DFT results

BaSnV2O8 (P-3m1, trigonal); BEEF-vdW; Hill shear modulus 27.04 GPa; aggregate Young's modulus Y (VRH) 71.04 GPa; second-order elastic constant C11 125.4 GPa; second-order elastic constant C12 60.45 GPa; second-order elastic constant C13 34.28 GPa
PbCd4Te2Se3 (Cm, monoclinic); PET-MAD-S 1.6+D3(BJ) (machine-learned potential); heat of formation -0.59 eV atom⁻¹
AgZn2GaSe4 (I-42m, tetragonal), +2.4% [110] uniaxial strain; PET-OMat-S+D3(BJ) (machine-learned potential); ΔE vs. the undeformed cell 2.589 meV per atom; uniaxial stress (tension positive) 1.452 GPa
Sr2La2Ag2Se5S (C2/m, monoclinic); PBEsol; K0 48 GPa
TlPbFCl2 (P21/m, monoclinic); r2SCAN+rVV10; heat of formation -1.65 eV atom⁻¹
NbVO5 (Pmn21), +0.8% biaxial strain in the (001) plane; PET-MAD-S 1.6 (machine-learned potential); average volume per atom 13.3 Å3/atom
Cu2GaSi (P4/mmm, tetragonal), lattice fixed to that of Ni2GaSi; r2SCAN; mean density of states in a window of roughly ±0.2 eV centred on EF 0.365 states/eV per atom; Drude plasma energy ħω_p averaged over directions 9.627 eV; ħω_p,ab 9.196 eV; Drude plasma frequency for light polarized along c 10.43 eV; bulk resistivity × MFP, directional mean 5.849 10⁻¹⁶ Ω m²; resistivity–mean free path product in the basal plane 6.299 10⁻¹⁶ Ω m²
Bi2MoO6 (I-42m, tetragonal); r2SCAN; average volume per atom 15.6 Å3/atom; vs experimental value: Bi2MoO6 (Pca21): volume = 13.64 Å³/atom (diffraction)
orthorhombic LaGaO3 (Pnma), +3.6% shear strain between [100] and [010]; PBEsol; static dielectric constant κ 27.3; vs experimental value: unstrained LaGaO3 (perovskite, Pnma): static permittivity = 25 (298 K)
HfS (hafnium monosulfide) (P63/mmc, hexagonal); PBEsol; average volume per atom 16.5 Å3/atom
Mg2PtAl (P63/mmc); PBEsol; second-order elastic constant C33 139.0 GPa; second-order elastic constant C44 53.82 GPa; ν_VRH 0.262; longitudinal sound velocity vl (polycrystalline) 5.132 km/s; transverse wave speed cT in a polycrystalline solid 2.917 km/s; θD^el 371.2 K
Tl2Ga2Se3Te (R3m, rhombohedral), (0001) biaxial strain, ε = +2.4%; PET-OMat-S+D3(BJ) (machine-learned potential); ΔE vs. the undeformed cell 7.280 meV per atom; mean biaxial stress (tension positive) 1.625 GPa
Sc4InGaN2 (P-6m2, hexagonal); r2SCAN; heat of formation -1.36 eV atom⁻¹
CaZnSn (P63mc), at 0.5 GPa; SG4; average volume per atom 22.7 Å3/atom; vs experimental value: CaZnSn (P63mc) at ambient pressure: volume = 23.86 Å³/atom (diffraction)
Li2BaGeSe2S2 (Fmm2, orthorhombic), lattice fixed to that of Li2PbGeSe2S2; HSE06 (remark: without LO-TO splitting); maximum zone-center phonon frequency (no LO-TO splitting) 411 cm⁻¹
WRuSiGe3 (Cm); rev-vdW-DF2; mean density of states in a window of roughly ±0.2 eV centred on EF 0.416 states/eV per atom
LuNbO4 (lutetium niobate) (C2/m, monoclinic); r2SCAN; density ρ 6.213 g/cm^3; mean nearest-neighbour distance 1.960 angstrom; unit-cell edge length a 13.28 angstrom; cell parameter along the b axis 3.954 angstrom; c lattice constant 7.048 angstrom; cell angle beta (conventional cell) 106.6 deg
CsMgTlF4 (I4mm, tetragonal); AK13; electron effective mass 0.81 m_e
chalcopyrite silver aluminum sulfide, external pressure of 0.5 GPa; r2SCAN+D3(BJ); average volume per atom 20.7 Å3/atom; vs experimental value: AgAlS2 (I-42d) at ambient pressure: volume = 20.80 Å³/atom (diffraction)
PdIr7Si4 (I-42m, tetragonal); HSE06; average volume per atom 14.6 Å3/atom
GaAlN2 (P4/mmm, tetragonal), external pressure of 6 GPa; r2SCAN; average volume per atom 8.7 Å3/atom
NiAl (nickel monoaluminide) (Pmmn, orthorhombic); SCAN (remark: doubtful: it includes the strain energy of another functional's geometry); E − E(CsCl-type) 83.44 meV per atom
Li2AgIrCl6 (P-3m1, trigonal); PET-OMat-S (machine-learned potential) (remark: doubtful: the cell is unstable against strain in DFT); second-order elastic constant C11 18.12 GPa; second-order elastic constant C12 12.49 GPa; second-order elastic constant C13 3.15 GPa; second-order elastic constant C33 25.85 GPa; second-order elastic constant C44 -1.27 GPa
Ni5Ge (Cmmm, orthorhombic); r2SCAN; lowest zone-center optical phonon frequency (negative if imaginary) 165.7 cm⁻¹